Simulation summary

MgCdS2 (P3m1), -1% uniaxial strain along [1-100] by CHGNet 0.3.0+D3(BJ) (machine-learned potential) (remark: without LO-TO splitting) → maximum zone-center phonon frequency (no LO-TO splitting) 277 cm⁻¹
SP2O6F2 (P-3) by HSE06+D3 (remark: without LO-TO splitting) → maximum zone-center phonon frequency (no LO-TO splitting) 1082 cm⁻¹
MoGeC2 (P3m1) by MACE-MPA-0 (machine-learned potential) (remark: without LO-TO splitting) → maximum zone-center phonon frequency (no LO-TO splitting) 655 cm⁻¹
Zn8S5Te3 (P3m1) by r²SCAN (remark: without LO-TO splitting) → maximum zone-center phonon frequency (no LO-TO splitting) 332 cm⁻¹
Al4PAs2Sb (R3m) by GFN1-xTB (tight binding) (remark: without LO-TO splitting) → maximum zone-center phonon frequency (no LO-TO splitting) 408 cm⁻¹
BeZn3Te4 (P-43m), -1.5% biaxial strain in the (001) plane by r²SCAN (remark: without LO-TO splitting) → maximum zone-center phonon frequency (no LO-TO splitting) 422 cm⁻¹
ZnAl3 (C2/m) by HSE (remark: without LO-TO splitting) → maximum zone-center phonon frequency (no LO-TO splitting) 313 cm⁻¹
Li2RhO2F (P-3m1) by PET-OMat-S (machine-learned potential) (remark: without LO-TO splitting) → maximum zone-center phonon frequency (no LO-TO splitting) 575 cm⁻¹
NaGeH (P21/m) by MACE-MPA-0 (machine-learned potential) (remark: without LO-TO splitting) → maximum zone-center phonon frequency (no LO-TO splitting) 1564 cm⁻¹
Mn2FeAl3 (P4/mmm), +2.25% shear strain between [001] and [110] by r²SCAN (remark: without LO-TO splitting) → maximum zone-center phonon frequency (no LO-TO splitting) 355 cm⁻¹
Ag2ScGaSe4 (I-4) by GGA-PBEsol (remark: without LO-TO splitting) → maximum zone-center phonon frequency (no LO-TO splitting) 277 cm⁻¹
Sn5S4Se (R-3m), on the lattice of Pb5S4Se by r²SCAN (remark: without LO-TO splitting) → maximum zone-center phonon frequency (no LO-TO splitting) 205 cm⁻¹
RbLiCdS2 (I-4m2) by PET-OMat-S (machine-learned potential) (remark: without LO-TO splitting) → maximum zone-center phonon frequency (no LO-TO splitting) 313 cm⁻¹
Ta2CoAl3 (R-3m), -0.5% uniaxial deformation along [11-20] by GGA-PBEsol (remark: without LO-TO splitting) → maximum zone-center phonon frequency (no LO-TO splitting) 557 cm⁻¹
Ge2BiSbTe5 (R3m) by DFT-LDA (remark: without LO-TO splitting) → maximum zone-center phonon frequency (no LO-TO splitting) 186 cm⁻¹
In4BiSb2Se (I-42m), +1% isotropic strain within the (100) plane by GGA-PBEsol (remark: without LO-TO splitting) → maximum zone-center phonon frequency (no LO-TO splitting) 165 cm⁻¹
cinnabar (HgS) (P3221) by rVV10 (remark: without LO-TO splitting) → maximum zone-center phonon frequency (no LO-TO splitting) 309 cm⁻¹ [experiment: highest zone-centre phonon = 342 cm⁻¹ (Raman and infrared spectroscopy)]
TiTaS3Se (P3m1) by rVV10 (remark: without LO-TO splitting) → maximum zone-center phonon frequency (no LO-TO splitting) 360 cm⁻¹
ZnV2O6 (Amm2), P = 8 GPa by r2SCAN+D3(BJ) (remark: without LO-TO splitting) → maximum zone-center phonon frequency (no LO-TO splitting) 1084 cm⁻¹ [experiment: ZnV2O6 (C2/m) at ambient pressure: highest zone-centre phonon = 914 cm⁻¹ (powder, Raman)]
RbKNaTiOF5 (Imm2) by SevenNet-l3i5 (machine-learned potential) (remark: without LO-TO splitting) → maximum zone-center phonon frequency (no LO-TO splitting) 869 cm⁻¹
In7Sn2 (P-31m), -0.8% biaxial strain in the (11-20) plane by GGA-PBEsol (remark: without LO-TO splitting) → maximum zone-center phonon frequency (no LO-TO splitting) 109 cm⁻¹
SrAlPdGe2 (I-4m2) by GGA-PBEsol (remark: without LO-TO splitting) → maximum zone-center phonon frequency (no LO-TO splitting) 298 cm⁻¹
B2 RhAl (Pm-3m), -2% biaxial strain in the (111) plane by optPBE-vdW (remark: without LO-TO splitting) → maximum zone-center phonon frequency (no LO-TO splitting) 301 cm⁻¹
PtRhCu6 (P4/mmm) by GGA-PBEsol (remark: without LO-TO splitting) → maximum zone-center phonon frequency (no LO-TO splitting) 252 cm⁻¹
HfNiP (P-6m2) by HSE (remark: without LO-TO splitting) → maximum zone-center phonon frequency (no LO-TO splitting) 439 cm⁻¹
YHfGe (P4/nmm) by PET-OMAD-S (machine-learned potential) (remark: without LO-TO splitting) → maximum zone-center phonon frequency (no LO-TO splitting) 186 cm⁻¹
Sr4La2AlInO2 (I4/mmm), lattice fixed to that of Ca4La2AlInO2 by GGA-PBEsol (remark: without LO-TO splitting) → maximum zone-center phonon frequency (no LO-TO splitting) 425 cm⁻¹
Ag2InGaSeTe3 (P1), at 6 GPa by GGA-PBEsol (remark: doubtful: this method may have relaxed the cell to another structure than the given one; without LO-TO splitting) → maximum zone-center phonon frequency (no LO-TO splitting) 260 cm⁻¹
SnGe5 (P3m1), P = 3 GPa by DFT-LDA (remark: without LO-TO splitting) → maximum zone-center phonon frequency (no LO-TO splitting) 295 cm⁻¹
Zr2Sn2PtS10 (P-3m1), P = 1 GPa by PET-OMat-S+D3(BJ) (machine-learned potential) (remark: without LO-TO splitting) → maximum zone-center phonon frequency (no LO-TO splitting) 370 cm⁻¹
InGaAl2N4 (I-42m), -1.2% isotropic strain within the (001) plane by r²SCAN (remark: without LO-TO splitting) → maximum zone-center phonon frequency (no LO-TO splitting) 692 cm⁻¹
MgIn2GeN4 (I-42m) by r²SCAN (remark: without LO-TO splitting) → maximum zone-center phonon frequency (no LO-TO splitting) 694 cm⁻¹